SnSb2Te4 (R-3m), sheet, 1 layer by DFT-PBE (remark: doubtful: it includes the strain energy of another functional's geometry) → energy of formation -0.16 eV/atom
PtAg3 (Pm-3m) by DFT-PBEsol → lattice constant a 4.008 Å, density 13.38 g/cm³, mean distance to the nearest neighbour 2.834 Å, shortest distance between two atoms 2.834 Å
B2 FeCo (Pm-3m), (110) surface, 8.0 Å film by DFT (LDA) → net moment 2.28 μB/atom
TiSn2SiO8 (P3m1) by DFT-PBE (remark: doubtful: it includes the strain energy of another functional's geometry) → energy of mixing from TiSi3O8 and TiSn3O8 in the P3m1 structure 8.746 meV/atom
hexagonal close-packed Al (10-10), film thickness 9.9 Å by DFT-PBEsol → density of states within about 0.4 eV of the Fermi level 0.464 states/eV per atom
InGaAs2 (11-20) (R3m), film thickness 8.4 Å by DFT-PBE → electron affinity 4.02 eV
AgCuAl2 (Imm2), (100) surface, 8.7 Å film by PBE+D4 → work function 4.11 eV
GaAlO3 (R32), V_O (q = 0) center (site 1 of 2), cell size N_atoms = 40 by HSE06@PBE → calculated widest gap near the Fermi level 4.429 eV, calculated gap between filled and empty levels 4.429 eV; vs experiment: GaAlO3 (alloy, R-3c): band gap = 6.45 eV (film, XPS energy-loss onset)
TaNbCN (11-20) (R-3m), film thickness 4.7 Å by DFT-r2SCAN (remark: doubtful: it includes the strain energy of another functional's geometry) → surface energy 3.00 J/m2
LiGaTe2, (11-20)-cut slab, ~11 Å thick, indexed on the ordered crystal's axes by HSEsol → ionization energy 5.76 eV
Ti2AlN (P63/mmc), neutral Al vacancy, 32-atom cell, from the pure elements by DFT-PBE → defect formation energy 3.11 eV
NbMo (100) (Cmmm), film thickness 9.7 Å by WC → density of states within about 0.2 eV of the Fermi level 1.328 states/eV per atom